With BEEF-vdW, we obtain for β-oxygen (O) a largest single-site spin moment (m_max) of 0.821 μ_B.

With DFT (r2SCAN), we obtain for the chromium ruthenium phosphide CrRuP in Pnma, orthorhombic ((001)-plane biaxial strain: +1.6%) a largest single-site spin moment (m_max) of 3.340 μ_B, an E_strain of 6.673 meV atom⁻¹ and an average in-plane normal stress (+ tensile, − compressive) of 5.009 GPa.

Calculations on C4H12Cl2CoN20 in P4nc, tetragonal (8 GPa) with r²SCAN+rVV10 yield a largest single-site spin moment (m_max) of 0.873 μ_B.

Calculations on the magnesium cobalt fluoride MgCo2F6 in P-31m, trigonal with DFT (r2SCAN) (remark: doubtful: it relaxed to a cell whose proportions differ from the given one's by over 8%) yield a largest single-site spin moment (m_max) of 2.758 μ_B.

With hybrid DFT (HSE06), we obtain for the calcium copper fluoride Ca2CuF8 in C2/m, monoclinic ((010)-plane biaxial strain: +1%) a largest single-site spin moment (m_max) of 0.573 μ_B.

Calculations on the barium europium antimonide Ba2EuSb2 in P-3m1, trigonal with HSE06+SOC yield a largest single-site spin moment (m_max) of 6.710 μ_B and a magnitude of the largest atomic orbital magnetic moment of 0.016 μ_B.

With DFT (LDA), we obtain for the chromium gold selenide CrAuSe4 in P2/m, monoclinic (spiral order, spins rotating in 120° steps) a largest single-site spin moment (m_max) of 2.486 μ_B and an energy relative to the ferromagnetically initialized state of -45.78 meV per Cr atom.

With r²SCAN0, we obtain for C14H10Br4FeS9 in P-1, triclinic (4 GPa) a largest single-site spin moment (m_max) of 4.059 μ_B.

With optB86b-vdW, we obtain for MnBeZn2S4 in I-42m a largest single-site spin moment (m_max) of 4.201 μ_B.

Calculations on the barium praseodymium aluminum oxide BaPrAlO4 in I4mm, tetragonal with ωB97X yield a largest single-site spin moment (m_max) of 1.886 μ_B.

Calculations on the manganese oxide MnO2 in Pnnm, orthorhombic with LDA+U yield a largest single-site spin moment (m_max) of 2.862 μ_B. As measured, MnO2 (P42/mnm) has an ordered moment of 2.34 μB (for Mn).

With hybrid DFT (HSE06), we obtain for MnRh2TeO8 in P2/m, monoclinic a largest single-site spin moment (m_max) of 3.043 μ_B.

Calculations on BaCoSe2O8 in R-3, rhombohedral (parallel (FM) spin order) with DFT (r2SCAN) yield a largest single-site spin moment (m_max) of 2.597 μ_B.

Calculations on RhAgP2O8 in C2/m, monoclinic (+3% biaxial strain in (001), no Poisson relaxation) with hybrid DFT (HSE06) yield a largest single-site spin moment (m_max) of 0.637 μ_B.

Calculations on C8H5NiS5 in P21, monoclinic (3 GPa) with rVV10 yield a largest single-site spin moment (m_max) of 0.378 μ_B.

With rVV10+U, we obtain for C6H23N3NiO7Se in P-1, triclinic a largest single-site spin moment (m_max) of 1.752 μ_B.

With AM05+U+SOC, we obtain for Cs5CoSeO2 in P4/mmm, tetragonal a largest single-site spin moment (m_max) of 1.902 μ_B and a magnitude of the largest atomic orbital magnetic moment of 0.016 μ_B.

Calculations on intermetallic Zr2FeIn3 in P63/mmc, hexagonal (lattice parameters set to Zr2FeAl3 values) with DFT (LDA) (remark: doubtful) yield a largest single-site spin moment (m_max) of 0.001 μ_B.

With PBEsol+U, we obtain for the uranium oxide U3O8 in Cmmm, orthorhombic ((010)-plane biaxial strain: +0.75%) a largest single-site spin moment (m_max) of 0.948 μ_B.

With WC, we obtain for RbCaVI2Cl4 in C2, monoclinic (AFM, alternating (110) planes) a largest single-site spin moment (m_max) of 1.994 μ_B.

Calculations on CrRuIrGa in R3m (-1% uniaxial strain along [1-100]) with HSEsol (remark: doubtful: the result may have an error that comes from the set-up or the analysis) yield a largest single-site spin moment (m_max) of 2.629 μ_B.

Calculations on the zirconium chromium antimonide ZrCrSb in Pnma, orthorhombic (uniaxial strain ∥ [010]: +1.6%) with TM yield a largest single-site spin moment (m_max) of 3.022 μ_B.

Calculations on intermetallic Ru2Ir9Co in P4/mmm, tetragonal ((100)-plane biaxial strain: -0.5%) with DFT (PBEsol) (remark: doubtful) yield a largest single-site spin moment (m_max) of 0.526 μ_B.

With hybrid DFT (HSE06), we obtain for the nickel molybdenum oxide Ni2Mo3O8 in P63mc, hexagonal (uniaxial strain ∥ [0001]: +2%) (remark: doubtful: a label or description may not fit the structure that was computed) a largest single-site spin moment (m_max) of 1.730 μ_B. As measured, unstrained Ni2Mo3O8 (hexagonal, polar honeycomb M2Mo3O8 type, P63mc) has an ordered moment of 1.1 μB (single crystal, for Ni, 2 K, single-crystal neutron diffraction).

With rMS-RPBEl, we obtain for W2Fe3Si in P63/mmc (spins up-up-down) a largest single-site spin moment (m_max) of 2.132 μ_B.

Calculations on Ag2MnGeS4 in I-4 (spins up-up-down) with DFT (PBEsol) yield a largest single-site spin moment (m_max) of 4.075 μ_B and an energy relative to the ferromagnetically initialized state of -17.47 meV per Mn atom.

With r²SCAN+rVV10, we obtain for MgCu2Cl6 in C2/m a largest single-site spin moment (m_max) of 0.600 μ_B.

With PBEsol+SOC, we obtain for the strontium chromium tantalum oxide Sr2CrTaO6 in I4/m, tetragonal (remark: not the ground state) a largest single-site spin moment (m_max) of 2.663 μ_B and a magnitude of the largest atomic orbital magnetic moment of 0.047 μ_B.

With BEEF-vdW, we obtain for C12H14MnN4O14 in P-1 a largest single-site spin moment (m_max) of 4.307 μ_B.

Calculations on Na2AuCoO4 in Pm (-1% biaxial strain in the (100) plane) with DFT (r2SCAN) yield a largest single-site spin moment (m_max) of 1.675 μ_B.

With DFT (PBEsol), we obtain for CaCoF5 in C2/m a largest single-site spin moment (m_max) of 3.039 μ_B.

Calculations on the strontium lead copper oxide Sr3PbCu2O6 in P1, triclinic (C2 ordering) with SCAN+rVV10 (remark: doubtful) yield a largest single-site spin moment (m_max) of 0.000 μ_B.